Compound & Symmetry & System & experiment & Functional & Result \\
\hline
epsilon-FeSi & - & - & formation enthalpy = -80.33 kJ/mol (298 K) & LAK & formation energy 0.00 eV per atom \\
monoclinic InSb$_{2}$Se$_{4}$Br & C2/m, monoclinic & - & - & vdW-DF2 & formation energy -0.40 eV per atom \\
cubic YbB$_{6}$ & Pm$\bar{3}$m, cubic & - & Debye temperature = 274 K & rev-vdW-DF2 & longitudinal acoustic velocity (v$_{L}$) 6.83 km/s; transverse sound velocity 3.78 km/s; Debye temp. 529 K \\
cubic SrF2 & Fm-3m & - & longitudinal speed of sound = 5.249 km/s (fluorite, 298 K, Hill average of single-crystal constants, ultrasonic pulse), transverse speed of sound = 2.852 km/s (260 K, Hill average of single-crystal elastic constants), Debye temperature = 374.7 K (fluorite, 298 K, from elastic constants, Hill average of single-crystal constants, ultrasonic pulse) & DFT (PBE) & longitudinal acoustic velocity (v$_{L}$) 5.08 km/s; transverse sound velocity 2.77 km/s; Debye temp. 358 K \\
tetragonal LaCuOSe & P4/nmm, tetragonal & - & volume = 18.19 Å³/atom (diffraction) & HSE06+D3 & volume per atom 17.2 Å^3/atom \\
orthorhombic GdPd & Cmcm, orthorhombic & - & - & HSE06+D3 & total magnetic moment per atom 3.67 Bohr magnetons per atom \\
La3Se4 & I-43d & - & - & SCAN & total magnetic moment per atom 0.00 Bohr magnetons per atom \\
cubic ZrN & - & - & bulk modulus = 248 GPa & LAK & incompressibility 250 GPa \\
orthorhombic SrBi$_{2}$Nb$_{2}$O$_{9}$ & - & at the r2SCAN geometry & band gap = 3.43 eV (powder, UV-visible absorption edge) & r2SCANh & calculated band-gap energy 3.54 eV \\
xenotime YPO$_{4}$ & I4$_{1}$/amd, tetragonal & - & volume = 11.87 Å³/atom (diffraction) & BEEF-vdW & volume per atom 12.3 Å^3/atom \\
MnP-type CoP & - & - & - & revTPSS & Co spin moment 0.00 μB \\
BaV2O6·H2O & P212121 & - & - & MS2 & calculated band-gap energy 3.46 eV \\